SevenNet-l3i5 (machine-learned potential) predicts that MgZnHg2S4 (Cm) (remark: without LO-TO splitting) has an ω_max(Γ) of 316 cm^-1. r2SCAN predicts that Cs2SiF6 (Fm-3m, #225) (remark: without LO-TO splitting) has an ω_max(Γ) of 726 cm^-1. When Cs2SiF6 (Fm-3m) is measured, the highest zone-centre phonon is 723 cm⁻¹ (powder, infrared absorption in Nujol mull). WC predicts that BiY2SbSe6 (Pm, #6) (remark: doubtful: it includes the strain energy of another functional's geometry) has an E_form of -1.07 eV/atom. r2SCANh+SOC predicts that Ca3SrTe2S2 (Cmmm, #65) (+1.5% (001) biaxial strain) has a theoretical smallest valence-to-conduction band gap at the same k-point of 2.638 eV.